Compound & Symmetry & System & Functional & Remark & Result & experimental value \\
\hline
tetragonal CdZnTe$_2$ & P$\bar{4}$m2 & -1.6% uniaxial deformation along [001] & DFT-PBEsol & - & electron band mass 0.07 mₑ & - \\
monoclinic TiFeTe$_4$ & P2/m & - & HSE03 & - & maximum site-projected spin moment 3.030 μ_B & - \\
tetragonal PbSrNb$_2$O$_6$ & P4/mmm & - & DFT-PBE & - & volume per atom 13.5 A^3/atom & - \\
Sr₂HfRuO₆ & No. 127 & +1% biaxial strain in the (001) plane & DFT-r2SCAN & - & DOS near E$_F$ (about ±0.4 eV) 0.395 states/eV per atom; E$_{strained}$ − E$_{unstrained}$ 2.598 meV atom⁻¹; mean in-plane stress (negative in compression) 3.323 GPa & - \\
K3Cl2I & P-6m2 & at 8 GPa & WC & - & electron band mass 0.49 mₑ & - \\
monoclinic TaVO$_5$ & C2/m & - & DFT-PBE & - & calculated bandgap 1.03 eV & - \\
cubic VC & - & at p = 15 GPa & DFT-PBEsol & without LO-TO splitting & ω$_{max}$(Γ) 620 cm^-1 & - \\
CaTiO3 & Pm-3m & - & revPBE & - & calculated bandgap 1.86 eV & CaTiO3 (orthorhombic, Pnma): band gap 3.6 eV \\
Cs2TaCl6 & Fm-3m & - & SevenNet-l3i5 (machine-learned potential) & - & volume per atom 33.7 A^3/atom & volume 30.10 Å³/atom (200 K, diffraction) \\
Ga2AlP2Sb & P3m1 & - & PET-OMat-S (machine-learned potential) & - & G$_H$ 36.75 GPa; E$_{Hill}$ 92.04 GPa; elastic stiffness c11 114.4 GPa; elastic stiffness c12 35.73 GPa; elastic stiffness c13 31.34 GPa; elastic stiffness c33 132.6 GPa & - \\
Mg2GeO4 & P-3m1 & -1% biaxial strain in the (0001) plane & MACE-MPA-0 (machine-learned potential) & - & E$_{strained}$ − E$_{unstrained}$ 1.562 meV atom⁻¹; mean in-plane stress (negative in compression) -2.240 GPa & - \\
AlB2N3 & Cm & - & rev-vdW-DF2 & - & volume per atom 9.3 A^3/atom & - \\
orthorhombic Ga$_5$AlP$_6$ & C222 & - & PBEsol+D3(BJ) & doubtful & electron band mass 0.31 mₑ & - \\
rocksalt HfN & - & - & revTPSS & - & volume per atom 11.5 A^3/atom & volume 11.53 Å³/atom (diffraction) \\
SnMoO5 & Amm2 & at 15 GPa & DFT (LDA) & doubtful & DOS near E$_F$ (about ±0.2 eV) 0.166 states/eV per atom & - \\
Mo$_2$SSe$_3$ & - & two-dimensional (2D) nanosheet, biaxial in-plane strain ε = +0.75% & HSE06@PBE & - & calculated smallest direct gap 2.085 eV & - \\